MgBa3P2O (P4/mmm, #123)
functional: SevenNet-l3i5 (machine-learned potential)
single-crystal elastic constant C44: 9.93 GPa
Poisson's ratio from the Hill-averaged bulk and shear moduli: 0.314
longitudinal sound speed in the polycrystalline material: 3.792 km/s
transverse acoustic velocity vT in polycrystalline form: 1.975 km/s
Debye temperature from elastic wave velocities: 205.8 K

half-Heusler MnNiSb (F-43m, #216), at 5 GPa
functional: SevenNet-0 (machine-learned potential)
average volume per atom: 16.4 A^3/atom
measured: MnNiSb (F-43m) at ambient pressure: volume = 17.16 Å³/atom (diffraction)

Ni2Pt2Fe3Mn (Pmmm, #47)
functional: r²SCAN+rVV10
magnetic moment per atom: 1.93 μ_B/atom

MoTaC2 (P4/mmm, #123)
functional: GGA-PBE
remark: without LO-TO splitting
highest optical phonon frequency at Γ: 591 cm-1

FeMnTi2 (P4/mmm, #123)
functional: GGA-PBE
remark: without LO-TO splitting
highest optical phonon frequency at Γ: 341 cm-1

α-CsPbI3 (Pm-3m)
functional: r²SCAN
remark: doubtful: it includes the strain energy of another functional's geometry
ΔHf: -1.31 eV/atom
measured: CsPbI3 (Pnma): formation enthalpy = -538.9 kJ/mol (solution calorimetry in DMSO)

Ti2Sr2As2OF2 (I4/mmm, #139)
functional: LAK
density of electronic states g(E) within roughly 0.2 eV on either side of the Fermi level: 0.387 states/eV per atom

Ga2InN2As (Cm, #8)
functional: r²SCAN+D3(BJ)
computed band-gap energy: 0.00 eV

PtSr2TeO6 (I4/m, #87)
functional: GGA-PBE
remark: doubtful: the gap is so narrow that the bands may be crossed or inverted
computed band-gap energy: 0.12 eV

ZrHfN2 (P4/mmm, #123), -1% uniaxial strain along [100]
functional: GGA-PBEsol
remark: without LO-TO splitting
highest optical phonon frequency at Γ: 534 cm-1

LiSbSe2 (Cm, #8)
functional: GGA-PBEsol
crystal density: 5.162 g/cc
average nearest-neighbour interatomic distance: 2.646 Å
a-axis length: 5.675 Å
b: 5.655 Å
cell length c: 5.748 Å
lattice parameter β (conventional cell): 91.18 °

NbTaC2 (P4/mmm, #123), -1.5% biaxial strain in the (110) plane
functional: GGA-PBEsol
a-axis length: 3.126 Å
cell length c: 4.375 Å
crystal density: 11.57 g/cc
average nearest-neighbour interatomic distance: 2.188 Å
shortest bond length from C to its first coordination sphere: 2.188 Å
longest C bond length in the first coordination shell: 2.232 Å